DFT results

Compound, Symmetry, Case, Method, Remark, Result, experiment
CdHgZn2S4, I-4, -, HSE06, -, theoretical band gap 1.99 eV, -
Au3Cu, Pmmn, -, r²SCAN, -, volume 16.2 Å³ per atom, Au3Cu (Pm-3m): volume = 15.58 Å³/atom (diffraction)
H2MnSeO5, C2/c, -, r²SCAN, not the ground state, lattice constant a 7.094 Å; lattice constant b 8.258 Å; lattice constant c 7.863 Å, -
CaMg3Bi3, R-3, "neutral O interstitial, calculated in a cell of 28 atoms", PBEsol, -, density of states within about 0.4 eV of the Fermi level 0.316 states/eV per atom, -
GaAl4N2P3, I-4m2, "(100) slab, 7.2 Å thick", HSE06, -, ionization potential 5.13 eV, -
Ti2ZnN MAX phase, -, "H atom occupying a N lattice site, sublattice concentration 1/8", MS-PBEl, doubtful: it includes the strain energy of another functional's geometry, substitution energy 3.88 eV, -
Ca3Mg2Al, Cmmm, -, HSE06, -, density of states within about 0.4 eV of the Fermi level 0.599 states/eV per atom, -
Ga2BAs3, I-4m2, "(100) slab, 3.8 Å thick", HSE06, -, ionization potential 5.32 eV, -